DFT results

We ran HSE06 on Al3InAs4 in No. 215 and found that its computed electronic band gap is 2.11 eV.

We ran PBEsol on InCu3O2 in No. 166 ((0001) in-plane biaxial strain of +0.8%) and found that its computed electronic band gap is 0.00 eV.

When CdZnO2 in No. 156 ((0001) in-plane biaxial strain of -1.5%) is calculated with HSE06, the computed electronic band gap is 1.43 eV.

When SiGe in No. 187 is calculated with HSE06@PBE, the computed electronic band gap is 0.62 eV. As measured, Si0.5Ge0.5 (alloy, amorphous) has an optical gap of 1.45 eV (film, hydrogenated a-Si,Ge:H, about 50 at.% Ge, glow discharge, Tauc plot).

When InSb-IV in No. 63 (+1.6% strain along [001], no Poisson relaxation) is calculated with PBE, the computed electronic band gap is 0.00 eV. In the lab, unstrained InSb (sphalerite, F-43m) shows a band gap of 0.17 eV (300 K, direct).

When SrAl4 in No. 139 is calculated with AM05, the computed electronic band gap is 0.00 eV.

When GeSi3 in No. 160 is calculated with GW (G0W0@PBE), the computed electronic band gap is 1.04 eV.

We ran HSE06@PBE on Ga4PAs3 in Pm and found that its computed electronic band gap is 1.50 eV. As measured, Ga4PAs3 (alloy, F-43m) has a band gap of 1.72 eV (film, photoluminescence).

When rhombohedral WS2 ((10-10) in-plane biaxial strain of +1%) is calculated with LDA, the computed electronic band gap is 0.88 eV. In experiments on unstrained WS2 (3R, R3m), the optical gap is 2.07 eV.

We ran HSE06+D3(BJ)-ATM on HfZrTi2O8 in No. 25 (+3.6% strain along [001], no Poisson relaxation) and found that its computed electronic band gap is 3.66 eV.

We ran PBE+D3(BJ) on Cd2SeTe in No. 115 and found that its computed electronic band gap is 0.46 eV.

We ran HSE06@PBE on InGaAl2N4 in No. 156 (+0.5% uniaxial deformation along [1-100]) and found that its computed electronic band gap is 2.40 eV.

When thortveitite-type In2Si2O7 is calculated with PBE, the computed electronic band gap is 2.89 eV.

We ran LDA on Ge2SbGaTe5 in No. 156 (+1% biaxial strain parallel to (0001), zero out-of-plane strain) and found that its computed electronic band gap is 0.00 eV.

When CdZnSe2 in No. 115 is calculated with rev-vdW-DF2, the computed electronic band gap is 0.56 eV. In the lab, CdZnSe2 (alloy, F-43m) shows a band gap of 2.1 eV (experimental value quoted from Adachi's 2009 compilation).

When InTe in No. 187 ((0001) in-plane biaxial strain of -0.75%) is calculated with PBE+D3(BJ), the computed electronic band gap is 0.36 eV. Experiment gives unstrained InTe (tetragonal TlSe-type, I4/mcm) a band gap of 0.4 eV (77 K, scanning tunnelling spectroscopy).

When AlN in No. 216 ((111) in-plane biaxial strain of +1.5%) is calculated with HSE06@PBE, the computed electronic band gap is 4.48 eV. When unstrained AlN (zincblende, F-43m) is measured, the band gap is 5.4 eV (298 K).

We ran r2SCAN on HfTi2TaO8 in No. 44 and found that its computed electronic band gap is 0.00 eV.

When TiGeC2 in No. 186 ((0001) in-plane biaxial strain of -0.8%) is calculated with PBEsol, the computed electronic band gap is 1.12 eV.

When LuAlHfO5 in No. 38 is calculated with mBJ, the computed electronic band gap is 5.30 eV.

When LiBiO3 in No. 161 is calculated with PBE0@PBE, the computed electronic band gap is 2.43 eV. In experiments on LiBiO3 (Pccn), the optical gap is 1.7 eV (diffuse reflectance).

When ScGaAl2N4 in No. 156 is calculated with HSE03, the computed electronic band gap is 3.99 eV.

When L10 PtFe in No. 123 (P = 6 GPa) is calculated with PBE, the computed electronic band gap is 0.00 eV.

When WMo3S8 in P-6m2 is calculated with PBE, the computed electronic band gap is 0.78 eV.

When BiSbSTe2 in No. 160 ((0001) in-plane biaxial strain of +2%) is calculated with GW (G0W0@PBE), the computed electronic band gap is 0.57 eV.

When AuSi2N3 in Cmc21 (+1.2% biaxial strain in the (100) plane) is calculated with HSE06@PBE, the computed electronic band gap is 2.83 eV.

We ran PBE on MgFeO3 in No. 148 (+4.5% biaxial strain parallel to (0001), zero out-of-plane strain) and found that its computed electronic band gap is 0.00 eV.

When Ga4SeS3 in No. 156 ((0001) in-plane biaxial strain of +0.5%) is calculated with HSE06@PBE, the computed electronic band gap is 2.07 eV.

When CdAl2Se2Te2 in No. 5 ((001) in-plane biaxial strain of -3%) is calculated with PW91, the computed electronic band gap is 1.48 eV.

We ran HSE06 on InAlO2 in P63/mmc and found that its computed electronic band gap is 0.00 eV.

We ran r2SCAN+SOC on MoTiN2 in No. 187 (with the lattice vectors of ZrTiN2) and found that its computed electronic band gap is 0.00 eV.

We ran LDA on InGa3P2As2 in No. 38 and found that its computed electronic band gap is 0.53 eV.